First-principles data

* tetragonal PTa (I4₁md, no. 109), at 2 GPa: DFT-PBEsol incompressibility 228 GPa; vs measured: PTa (I41md) at ambient pressure: bulk modulus 225 GPa (synchrotron XRD in a diamond anvil cell)
* L12 Al₃Sc, at 5 GPa: DFT-r2SCAN near-Fermi-level density of states (DOS, window half-width ≈ 0.2 eV) 0.273 states/eV per atom, ⟨vF⟩ 8.475 10⁵ m/s, isotropically averaged Drude plasma energy 6.036 eV, mean ρ0 × λ over crystal directions 12.87 10⁻¹⁶ Ω m²